Task: estimate the r2SCAN meta-GGA result for Co2Ni2P (P4/nmm) (remark: the magnetic order is undecided).
Answer: magnetic moment 0.61 μB/atom

Q: What does r2SCAN+U give for Ba2FeO3 (P21/c)?
A: The density is 5.40 g/cm³ and the energy above competing phases is 32 meV/atom.

Q: What does r2SCAN meta-GGA give for AlBAs2 (I-42d)?
A: The magnetic moment is 0.00 μB/atom.

Q: What does r2SCAN+U give for AlMoO4 (C2/m)?
A: The bulk modulus is 187 GPa.

Q: What does r2SCAN meta-GGA give for ScCoSn (Pnma) (treated as non-magnetic)?
A: The volume is 18.0 Å³/atom.

Q: What does r2SCAN meta-GGA give for V2H2O (P-3m1) (treated as non-magnetic)?
A: The density is 5.53 g/cm³, the cohesive energy is 4.19 eV/atom and the states at Fermi level is 0.789 per eV per atom.

Q: What does r2SCAN meta-GGA give for AgIrTe2 (Fd-3m)?
A: The bulk modulus is 82 GPa.

Task: estimate the HSE06 hybrid DFT result for low-cristobalite gallium phosphate.
Answer: calculated band gap 6.61 eV
Measurements on GaPO4 (P3121) find a band gap of 7.1 eV.

Task: estimate the DFT (PBEsol) result for Sc4CoC2O (P63/mmc).
Answer: volume 13.1 Å³/atom

Task: estimate the HSE06 hybrid DFT result for sodium monophosphide (P21/c).
Answer: calculated least direct gap 1.57 eV

Q: What does r2SCAN+U give for Li2V(PO4)F2 (P1) (element: Li)?
A: The energy above rivals once emptied of Li is 86 meV per atom.

Task: estimate the r2SCAN+rVV10 result for CsBiO2 (Pbcm).
Answer: volume 23.9 Å³/atom

Q: What does r2SCAN meta-GGA give for GdAg2 (I4/mmm)?
A: The bulk modulus is 79 GPa.

Task: estimate the r2SCAN, of the electrons alone, at long wavelengths result for AlSbO3 (R-3).
Answer: refractive index 1.912 and birefringence 0.071

Q: What does HSE06 hybrid DFT give for ZrP2S6 (R3)?
A: The calculated band gap is 2.84 eV.

Q: What does r2SCAN meta-GGA give for beryllium silicate (Pnnm)?
A: The calculated band gap is 6.79 eV.
When Be2SiO4 (R-3) is measured, the band gap is 8.5 eV (single crystal, 300 K, estimate from VUV reflection and luminescence excitation spectra).

Task: estimate the r2SCAN+U fit to orders, Monte Carlo result for CoMnF4 (Cmmm) (transition: Curie).
Answer: Curie temperature by the fit to orders 66 K

Q: What does r2SCAN+D4 give for tellurium chloride pentafluoride (P21)?
A: The magnetic moment is 0.00 μB/atom.

Task: estimate the r2SCAN+U+rVV10 result for GaMoO3 (R-3).
Answer: formation energy -2.05 eV/atom

Q: What does r2SCAN meta-GGA give for Zr8H9 (Fm-3m)?
A: The formation energy is -0.43 eV/atom.

Q: What does r2SCAN meta-GGA give for LaZnPO (P4/nmm)?
A: The shear modulus is 45 GPa and the Young's modulus is 113 GPa.

Task: estimate the r2SCAN meta-GGA result for Ca3In2P4 (Pnnm).
Answer: volume 24.0 Å³/atom

Task: estimate the HSE06 hybrid DFT result for hafnium oxysulfide (P213).
Answer: calculated least direct gap 4.78 eV

Q: What does DFT (PBEsol) give for Mn2Pt3(CN)6 (R-3)?
A: The magnetic moment is 0.00 μB/atom.